formula; space group; case; functional; remark; result; observed
ZrTaSiGe; #25; -; DFT-PBE; -; E_f -0.34 eV/atom; -
barium nitridoborate; #19; +2.4% biaxial (001) strain at constant perpendicular cell length; DFT-PBEsol; -; "average nearest-neighbor distance 1.819 Å; shortest B nearest-neighbour distance 1.346 Å; longest B–X distance (X = first-shell neighbor) 1.359 Å"; -
CdMgSSe; #156; uniaxial strain ∥ [1-100]: +1.5%; DFT-HSE06; -; calculated minimum vertical band gap 2.126 eV; -
LaZn2Si2; #44; -; PET-MAD-S 1.6 (machine-learned potential); without LO-TO splitting; maximum zone-center phonon frequency (no LO-TO splitting) 312 cm-1; -
aluminum tantalate; #36; -; DFT-PBE; -; V/N 12.3 Å^3/atom; AlTaO4 (C2/m): volume 11.73 Å³/atom (diffraction)
V2Al3C4; #194; -; DFT-PBE; -; magnetic moment per atom 0.00 Bohr magnetons per atom; -
BiRuO3; #161; -; AM05; doubtful: it includes the strain energy of another functional's geometry; E_f -0.88 eV/atom; -
Cu2PdH2; #139; -; DFT-PBEsol; -; K_0 161 GPa; -
CdMnSe2; C2/m; +1% biaxial strain in the (010) plane; LAK; -; maximum atom-resolved spin moment 4.368 μB; -
GaAlAsSb; P3m1; +2% biaxial strain in the (0001) plane; GW (G0W0@PBE); -; calculated energy band gap 0.49 eV; -
NaSrGa6; #123; -; MACE-MPA-0 (machine-learned potential); -; lowest Γ-point phonon frequency excluding acoustic modes (imaginary reported as negative) -62.23 cm-1; -
W2Se3Te; #156; uniaxial strain ∥ [11-20]: -1%; rev-vdW-DF2; -; "hole effective mass (harmonic mean over directions) 1.086 m_e; ΔE vs. the undeformed cell 1.216 meV atom⁻¹; uniaxial stress σ (positive in tension) -1.756 GPa"; -